Computed values

Calculations on trigonal AsBiPb (space group P-3m1) with r²SCAN+rVV10 yield a magnetization M of 0.00 μB per atom. Calculations on CdCl2-type Br<sub>2</sub>Cd (space group R-3m) with r²SCAN+rVV10 yield a frequency of the lowest Γ-point optical mode of 81 cm⁻¹, a highest optical phonon frequency for q → 0 including the nonanalytic term of 183 cm⁻¹ and a lowest principal value of static ε<sub>r</sub> of 4.28. Calculations on monoclinic Br<sub>2</sub>Te<sub>2</sub>Zr (space group C2/m) with r²SCAN+rVV10 yield an electron DOS mass of 1.20 mₑ, an electron effective mass in the lightest direction of 0.12 mₑ, an electron effective mass in the heaviest direction of 2.73 mₑ, a splitting between the lowest and next conduction bands at the conduction band minimum of 0.67 eV, a m*<sub>DOS</sub>,h of 2.76 mₑ and an effective hole mass m<sub>h</sub>* along the direction of smallest mass of 0.44 mₑ. With r²SCANh, we obtain for rhombohedral AgCrSe<sub>2</sub> (space group R3m) an energy gap at the r²SCANh level of 1.32 eV and an E<sub>g</sub>,dir − E<sub>g</sub> (r2SCANh) of 0.61 eV. When it is measured, the band gap is 0.5 eV (ordered layered phase, single crystal, optical conductivity from reflectivity). With r²SCAN+rVV10, we obtain for triclinic BeF<sub>2</sub> (space group P1) (remark: without LO-TO splitting) a highest phonon wavenumber at q = 0 (without LO–TO splitting) of 956 cm⁻¹. With r²SCAN, we obtain for rhombohedral LaScY (space group R3m) a mean atomic volume of 31.3 Å³/atom. Calculations on hexagonal Ga<sub>2</sub>La (space group P6/mmm) with r²SCAN yield a theoretical density of 6.44 g/cc, a ΔE vs. competing phases of -73 meV per atom, a cohesive energy of the solid of 4.02 eV/atom and a total density of states (TDOS) at E<sub>F</sub> of 0.45 per eV per atom. Calculations on orthorhombic AuRb<sub>3</sub>Sn<sub>4</sub> (space group Imm2) with r²SCAN+rVV10 yield a magnetization M of 0.00 μB per atom. Calculations on CaBeB2O5 (space group P21/c) with r²SCAN yield a ΔE vs. competing phases of -2 meV per atom. With r²SCAN+rVV10, we obtain for Li2BC (space group P-6m2) a theoretical density of 1.53 g/cc, a ΔE vs. competing phases of 15 meV per atom, a cohesive energy of the solid of 4.64 eV/atom and a total density of states (TDOS) at E<sub>F</sub> of 0.11 per eV per atom. Calculations on B1 CZr with GGA-PBEsol yield a phonon contribution to the resistivity at T = 300 K along the best-conducting axis of 16.07 μΩ·cm, a resistivity anisotropy ρ<sub>max</sub>/ρ<sub>min</sub> of 1.00 and a square-wire resistivity ρ (w = 8 nm, T = 300 K) of 44.0 μΩ·cm. Calculations on rhombohedral O<sub>6</sub>ReTa (space group R3) with r²SCAN yield a static relative permittivity of 97.6. Calculations on cubic Be<sub>3</sub>Ir (space group Fm-3m) with r²SCAN yield a magnetization M of 0.00 μB per atom. With r²SCAN+rVV10, we obtain for orthorhombic OV (space group Pmmn) an electron DOS mass of 1.94 mₑ, an electron effective mass in the lightest direction of 0.50 mₑ, an electron effective mass in the heaviest direction of 1.97 mₑ, a splitting between the lowest and next conduction bands at the conduction band minimum of 0.03 eV, a m*<sub>DOS</sub>,h of 10.06 mₑ and an effective hole mass m<sub>h</sub>* along the direction of smallest mass of 1.86 mₑ. With HSE, we obtain for chalcopyrite CuGaS<sub>2</sub> a calculated electronic band gap of 2.15 eV. Experimentally, it has a band gap of 2.33 eV. With HSE, we obtain for rhombohedral AgC<sub>4</sub>N<sub>3</sub> (space group R-3c) a calculated lowest direct bandgap of 3.95 eV. With r²SCAN, we obtain for rhombohedral InSb<sub>2</sub>Te (space group R-3m) a mean atomic volume of 35.4 Å³/atom. With r²SCAN+rVV10, we obtain for PbHfO3 (space group R3c) a theoretical density of 10.27 g/cc, a ΔE vs. competing phases of 11 meV per atom and a cohesive energy of the solid of 6.48 eV/atom. Calculations on Rb2ZnF6 (space group Fm-3m) with r²SCAN yield a site magnetic moment (max.) of 0.44 Bohr magnetons, a magnetic polarization J of 0.00 T and a FM stabilisation energy against the most favourable competing order of -3 meV per magnetic atom. With r²SCAN+rVV10, we obtain for TlInTe (space group P-3m1) a ΔH<sub>f</sub> of -0.28 eV/atom. Calculations on Li2TlAlS4 (space group Pmn21) with r²SCAN+rVV10 yield a mean atomic volume of 21.3 Å³/atom. With GGA-PBEsol, we obtain for SrAg2Sb2 (space group C2/m) a mean atomic volume of 25.4 Å³/atom. Calculations on Ba2HfSe4 (space group I4/mmm) with r²SCAN+rVV10 yield a theoretical density of 5.93 g/cc, a ΔE vs. competing phases of 40 meV per atom and a cohesive energy of the solid of 5.18 eV/atom. With phonons alone in r²SCAN, at 300 K, we obtain for hexagonal CuScSn (space group P6<sub>3</sub>mc) an electron λ<sub>mfp</sub> (300 K, r2SCAN) of 30.1 nm.